| Crystal | Symmetry | Case | Theory | Remark | Result | measured |
|---|---|---|---|---|---|---|
| CuPdHf | P4/mmm, No. 123 | (110)-oriented surface, 9.5 Å thick layer | HSE06 | - | calculated energy gap 0.00 eV | - |
| GaCu2Zr | Fm-3m, No. 225 | - | rev-vdW-DF2 | - | calculated energy gap 0.00 eV | - |
| scheelite-type VScO4 | - | Te_V defect, 1/4 substitution | r2SCAN | - | substitution energy E_sub 6.43 eV | - |
| Bi3S4 | R-3m, No. 166 | Se_S defect (3-fold site), 1/16 substitution | optB86b-vdW | - | density of states N(E) averaged over approximately E_F ± 0.4 eV 0.333 states/eV per atom | - |
| Mg2Ir3Zn6 | - | (100) film, about 9 Å thick (on the ordered crystal's own axes), with Cd for the outermost Mg | HSE06 | - | work function φ 4.13 eV | - |
| β-MoMgO4 | - | Ni_Mo defect (site 2 of 2), 1/4 substitution | HSE06 | - | calculated largest energy gap near the Fermi level 2.550 eV; calculated energy of the lowest unoccupied state relative to the highest occupied state 2.550 eV; total magnetization of the cell 4 μ_B; largest on-site spin moment 0.988 μ_B | MoMgO4 (C2/m): optical gap = 4.97 eV (the energy at which the edge's Urbach tails converge, from 100 to 500 K, by optical absorption, on a single crystal) |
| InPt3 | I4/mmm, No. 139 | (100)-oriented surface, 8.1 Å thick layer | LDA | - | density of states N(E) averaged over approximately E_F ± 0.2 eV 0.828 states/eV per atom | - |
| AlAu5Mg4 | P4/mmm, No. 123 | - | PBEsol | - | density of states N(E) averaged over approximately E_F ± 0.2 eV 0.247 states/eV per atom | - |
| Al6PdLa2 | - | slab model of the (10-10) surface, ~10 Å thick, indexed on the ordered crystal's axes, outermost Al replaced by In | PBEsol | - | mean nearest-neighbour distance 2.701 Å; out-of-plane distance between the outermost atoms 9.184 Å; first-neighbor distance from a substitutional site to the film's host atoms 2.794 Å | - |
| InCu3Au4 | C2/m, No. 12 | neutral Cu_Au defect, 32-atom supercell, elemental reference states | BEEF-vdW | doubtful: it includes the strain energy of another functional's geometry | ΔE_f -0.05 eV | - |
| CrMgF6 | P312, No. 149 | (11-20)-oriented surface, 4.8 Å thick layer | PBEsol | - | net magnetization 0.25 μB/atom | - |
| delafossite PdCoO2 | R-3m | Ca substituting for Pd, 1 in 7 | PBEsol | - | density of states N(E) averaged over approximately E_F ± 0.4 eV 0.389 states/eV per atom | - |
| BiMgCa | - | slab model of the (100) surface, ~9 Å thick, indexed on the ordered crystal's axes, outermost Ca replaced by La | PBEsol | - | calculated energy gap 0.00 eV | - |
| Pd2Pt2Fe11Mn | Amm2, No. 38 | - | r2SCAN | - | density of states N(E) averaged over approximately E_F ± 0.4 eV 0.736 states/eV per atom; spin polarization near the Fermi level -64.53 %; largest on-site spin moment 3.722 μ_B | - |
| In3SbTe6 | P2_1/m, No. 11 | Pb_Sb defect, 1/4 substitution | PET-OMAD-S+D3(BJ) (machine-learned potential) | - | substitution energy E_sub -0.33 eV | - |
| C15 ZrFe2 | Fd-3m | neutral Fe-on-Zr antisite, 24-atom cell | PBEsol | - | density of states N(E) averaged over approximately E_F ± 0.4 eV 0.983 states/eV per atom; spin polarization near the Fermi level -19.66 %; total magnetization of the cell 27.65 μ_B; largest on-site spin moment 2.733 μ_B | - |